DFT results

compound & space group & case & functional & remark & cell volume per atom [Å³ per atom] & lab value \\
\hline
Cs$_{2}$MnTe$_{2}$ & Ibam, no. 72 & uniaxially strained by -4.5% along [010] & r²SCAN & - & 43.8 & unstrained Cs2MnTe2 (Ibam): volume = 43.20 Å³/atom (diffraction) \\
LiZnSn2 & P-3m1 & - & MACE-MPA-0 (machine-learned potential) & - & 22.1 & - \\
wurtzite CdS & P63mc & - & PET-MAD-S 1.6+D3(BJ) (machine-learned potential) & - & 25.0 & volume = 25.12 Å³/atom (diffraction) \\
W$_{3}$HfS$_{8}$ & P-6m2, no. 187 & -3% (0001) biaxial strain & PBE+D3(BJ) & - & 17.3 & - \\
bismuth oxytelluride & R3m, no. 160 & at p = 8 GPa & optB88-vdW & - & 20.0 & - \\
rutile germanium(IV) oxide & P4$_{2}$/mnm, no. 136 & - & rigid-ion Morse (force field) & - & 9.4 & volume = 9.22 Å³/atom (diffraction) \\
Ta$_{3}$AlC$_{2}$ & P6$_{3}$/mmc, no. 194 & -1% (0001) biaxial strain & GGA-PBEsol & - & 12.9 & unstrained Ta3AlC2 (P63/mmc): volume = 13.32 Å³/atom (293 K, diffraction) \\
Ba2FeNbO6 & P4/mmm & P4/mmm order with 33% unlike pairs & PET-OMat-S (machine-learned potential) & not the ground state & 14.0 & - \\
CoAl$_{7}$ & P2/m, no. 10 & +3% (001) biaxial strain & GGA-PBEsol & - & 15.3 & - \\
MgCd4O5 & Cm & +1% uniaxial strain along [010] & PET-OMAD-S+D3(BJ) (machine-learned potential) & - & 14.9 & - \\
BeLu$_{2}$P$_{2}$S & P-6m2, no. 187 & - & PET-MAD-S 1.6+D3(BJ) (machine-learned potential) & - & 22.9 & - \\
CeNiSi$_{2}$ & Cmcm, no. 63 & - & MACE-MPA-0 (machine-learned potential) & - & 17.1 & - \\